Computed values

- HfZrTiN3 (space group P3m1, No. 156), (0001) biaxial strain, ε = +1%: PBE DOS within ~0.2 eV of EF 0.346 states/eV per atom
- NiPt (space group R-3m): PBEsol DOS within ~0.2 eV of EF 1.473 states/eV per atom, mean carrier speed at the Fermi energy 3.348 10⁵ m/s, DOS spin polarization near EF -64.59 %, highest spin moment of any atom 0.811 μ_B; vs expt.: Ni0.5Pt0.5 (alloy, Fm-3m): ordered moment = 0.28 μB (for Ni, magnetic diffuse neutron scattering)
- infinite-layer CaCuO2: PBE DOS within ~0.2 eV of EF 0.176 states/eV per atom, mean carrier speed at the Fermi energy 6.658 10⁵ m/s
- CoAg (space group P-6m2, No. 187), -3.6% strain along the [11-20] axis, no transverse cell relaxation: PBEsol DOS within ~0.2 eV of EF 1.124 states/eV per atom, mean carrier speed at the Fermi energy 2.959 10⁵ m/s, DOS spin polarization near EF -73.75 %, highest spin moment of any atom 1.731 μ_B
- NaCl-type ScBi: PBE DOS within ~0.2 eV of EF 0.199 states/eV per atom, mean carrier speed at the Fermi energy 6.027 10⁵ m/s, ħω_p (directional average) 2.661 eV, direction-averaged resistivity scaling figure of merit (ρ0λ) 44.32 10⁻¹⁶ Ω m²
- Pt2ReGa (space group Fm-3m, No. 225), at the lattice parameters of Pt2MnGa: PBEsol DOS within ~0.2 eV of EF 1.084 states/eV per atom, mean carrier speed at the Fermi energy 3.050 10⁵ m/s, highest spin moment of any atom 0.000 μ_B
- ordered Nb0.5Ta0.5N (space group P-6m2, No. 187): PBEsol DOS within ~0.2 eV of EF 0.083 states/eV per atom
- LaTiGe (space group P4/nmm, No. 129): PBEsol DOS within ~0.2 eV of EF 1.258 states/eV per atom, DOS spin polarization near EF -3.22 %, highest spin moment of any atom 0.113 μ_B
- La2MoSbSe2 (space group P-4m2, No. 115): AM05 DOS within ~0.2 eV of EF 0.869 states/eV per atom
- ScNbPSe2 (space group R3m, No. 160), at the lattice parameters of ScNbPTe2: PBE+D3(BJ) DOS within ~0.2 eV of EF 0.450 states/eV per atom
- Au, uniaxial [001] strain of +0.8%: r2SCAN+D3(BJ) DOS within ~0.2 eV of EF 0.269 states/eV per atom, mean carrier speed at the Fermi energy 14.34 10⁵ m/s, strain energy per atom 0.121 meV per atom, uniaxial stress (tension positive) 0.321 GPa
- Heusler TiNi2Al: r2SCAN DOS within ~0.2 eV of EF 0.817 states/eV per atom, mean carrier speed at the Fermi energy 3.053 10⁵ m/s, VRH shear modulus G 73.68 GPa, isotropic Young's modulus in the Voigt–Reuss–Hill (VRH) scheme 194.6 GPa, second-order elastic constant C11 237.8 GPa, second-order elastic constant C12 152.7 GPa; vs expt.: TiNi2Al (phase not stated): Young's modulus = 262.3 GPa (reaction phase in brazed joint, nanoindentation)
- RuAg (space group P4/mmm, No. 123): PBEsol DOS within ~0.2 eV of EF 1.354 states/eV per atom, mean carrier speed at the Fermi energy 3.769 10⁵ m/s, DOS spin polarization near EF 3.66 %
- SrAl2PbO6 (space group P4/mmm, No. 123), pressure: 2 GPa: r2SCAN DOS within ~0.2 eV of EF 0.482 states/eV per atom
- NiCu (space group Cmmm): LAK (remark: doubtful: the k-mesh, or the interpolation on it, may be too coarse) DOS within ~0.2 eV of EF 0.779 states/eV per atom, mean carrier speed at the Fermi energy 3.659 10⁵ m/s
- GeSiCSn (space group Pmm2), at 12 GPa: rev-vdW-DF2 DOS within ~0.2 eV of EF 0.235 states/eV per atom, mean carrier speed at the Fermi energy 9.129 10⁵ m/s